Computed values

- In2Al2P3As in Pmm2, Ge substituting for Al (next to 4 P), 1 in 8: AM05 (remark: doubtful: it includes the strain energy of another functional's geometry) substitution energy 1.81 eV
- BiSb3SeTe5 in Cm, Se-site S (S_Se), 1 of 4 replaced: PBE+D3(BJ) substitution energy -0.09 eV
- Bi3Sr, (111)-oriented film, thickness of about 12 Å, with substitution of the outermost Bi by Sn: DFT (PBEsol) (remark: doubtful) density of states within about 0.2 eV of the Fermi level 0.693 states/eV per atom
- O7Sc2SiTi in Cm: DFT (LDA) energy of mixing from Sc2Si2O7 and Sc2Ti2O7 in the C2/m structure 7.066 meV/atom
- 2H-S2Sn, nanosheet, 4 layers thick: HSEsol theoretical smallest direct gap 2.464 eV [measured: bulk S2Sn (CdI2 type, P-3m1): smallest direct gap 2.88 eV (single crystal, forbidden direct transitions, optical absorption)]
- CN2NbW2 in C2: DFT (r2SCAN) density of states within about 0.2 eV of the Fermi level 0.298 states/eV per atom
- A15 Nb3Sn, neutral Sn antisite on the Nb site (Sn_Nb), Nb-rich limit, 32-atom supercell: optB88-vdW (remark: doubtful: it includes the strain energy of another functional's geometry) formation energy 0.81 eV
- FePd in R-3m: DFT (PBE) density of states within about 0.4 eV of the Fermi level 0.960 states/eV per atom, spin polarisation near the Fermi level -66.55 %, largest spin moment on one atom 2.972 μB [measured: FePd (CuAuI type, P4/mmm): ordered moment 2.85 μB (for Fe)]
- MgCd4ZnSe5S in Pm: BLYP mean electron effective mass 0.11 electron masses
- (111) Fe surface in Fm-3m, 21.6 Å slab: DFT (LDA) (remark: doubtful) work function 5.49 eV [measured: Fe (Im-3m): work function 4.81 eV ((111) face)]
- Sb2SeTe2, Te-site Bi (Bi_Te) (3-fold site) in a sheet, 1 of 14 replaced: DFT (PBEsol) (remark: doubtful) work function 4.75 eV
- (11-20) AlO3Sc surface in R3c, 5.1 Å slab: DFT (r2SCAN) mean distance to the nearest neighbour 1.883 Å, distance between the film's outermost nuclei 4.192 Å, shortest distance between two atoms 1.794 Å